{"formula": "CdHg2MgTe4", "sg": "I-4", "xc": "DD-RSH-CAM+SOC", "calculated smallest direct gap [eV]": 1.055}
{"formula": "spinel hafnium(IV) nitride", "xc": "GW (G₀W₀@r2SCAN)", "calculated smallest direct gap [eV]": 1.878, "measured": "Hf3N4 (I-43d): band gap = 1.8 eV (at an unstated temperature, by x-ray absorption and emission)"}
{"formula": "TiSi₂C₃", "sg": "P6₃mc", "xc": "GLLB-SC", "calculated smallest direct gap [eV]": 2.480}
{"formula": "Cd₃HgS₂Se₂", "sg": "R3m", "case": "applied [0001]–[112̄0] shear of +2.25%", "xc": "DD-r2SCANH", "calculated smallest direct gap [eV]": 1.193}